First-principles data

1. CuMoN2 (P63/mmc): WC electronic density of states near the Fermi level (within about 0.2 eV) 0.941 states/eV per atom, maximum atom-resolved spin moment 0.000 μ_B
2. AgCl5Na4 (No. 71), -1% uniaxial strain along [010]: LDA calculated minimum direct band gap 2.752 eV
3. zinc silicon nitride (No. 187): LDA ΔE_f 0.1 eV atom⁻¹
4. CdZnCl4, sheet, +1% biaxial strain in its plane: PBE (remark: without LO-TO splitting) maximum zone-center phonon frequency (no LO-TO splitting) 239 cm^-1
5. P2Se3, sheet, +2% uniaxial strain in its plane, at right angles to a shortest lattice vector: r²SCAN conduction band minimum below the vacuum level 3.6 eV
6. AsIn2Sb (No. 115), -1.5% uniaxial strain along [001]: PBE (remark: doubtful: the k-mesh, or the interpolation on it, may be too coarse; without LO-TO splitting) maximum zone-center phonon frequency (no LO-TO splitting) 191 cm^-1
7. lutetium scandate (No. 156): mBJ hole effective mass m_h* harmonically averaged over directions 0.985 m₀
8. sodium bromide (No. 225), on the lattice of AgBr: LDA c44 10.59 GPa, Poisson's ratio (Voigt–Reuss–Hill average) 0.312, speed of sound (longitudinal, polycrystalline) 4.169 km s⁻¹, transverse wave speed c_T in a polycrystalline solid 2.180 km s⁻¹, elastic-constant Debye temperature T_D 259.9 K; vs observed: unstrained NaBr (Fm-3m): transverse speed of sound 1.885 km/s (298 K), Debye temperature 225 K (from elastic constants at 4.2 K); unstrained NaBr (rock salt, Fm-3m): Poisson's ratio 0.264 (295 K, Hill average of single-crystal elastic constants, ultrasonic pulse), longitudinal speed of sound 3.357 km/s (298 K, Hill average of single-crystal elastic constants, ultrasonic pulse); unstrained NaBr (rock-salt, Fm-3m): C44 9.7 GPa (single crystal, 293 K)
9. inverse perovskite InNSc3: r²SCAN volume 18 Å3/atom; vs observed: volume 17.60 Å³/atom (diffraction)
10. GST124, two-dimensional crystal: WC frequency of the lowest Γ-point optical mode (negative values denote imaginary frequencies) 33.15 cm^-1
11. BaSrHf2O6 (Imm2), on the lattice of BaSrTi2O6: PBE average distance from each atom to its closest neighbor 2.122 Å, Hf-site bond length averaged over the 6 nearest neighbours 2.033 Å
12. omega-phase zirconium: EAM (force field) bulk modulus 99 GPa; vs observed: bulk modulus 104 GPa (ultrasonic interferometry at 6.9-10.9 GPa)